Simulation summary

HTaO3 in R-3 / SevenNet-l3i5 (machine-learned potential) / volume 12 Å³ per atom
LiCo3O6 in C2/m, (001) in-plane biaxial strain of +2% / vdW-DF-C09 / volume 10 Å³ per atom
ZrMoS4 in P2/m / r2SCAN+rVV10 / total magnetic moment per atom 0.3 μB/atom
zinc silicon nitride (ZnSiN2) in R3m, (0001) in-plane biaxial strain of -3% / optB88-vdW / calculated band gap 0.9 eV
AuPdSn2 in P-3m1 / DFT (LDA) / D(E) averaged from about 0.2 eV below to about 0.2 eV above EF 0.398 states/eV per atom / mean Fermi velocity ⟨vF⟩ 8.706 10⁵ m/s
GaAlNP in P3m1 / PET-OMat-S (machine-learned potential) (remark: without LO-TO splitting) / highest optical phonon frequency at Γ 644 cm-1
palladium silicide (Pd2Si) in Fm-3m, (001) in-plane biaxial strain of +1.5% / BLYP / volume 17 Å³ per atom [measured: unstrained Pd2Si (P-62m): volume = 13.94 Å³/atom (diffraction)]
ordered In0.5Ga0.5Sb in C222 / PET-OMat-S (machine-learned potential) (remark: without LO-TO splitting) / highest optical phonon frequency at Γ 149 cm-1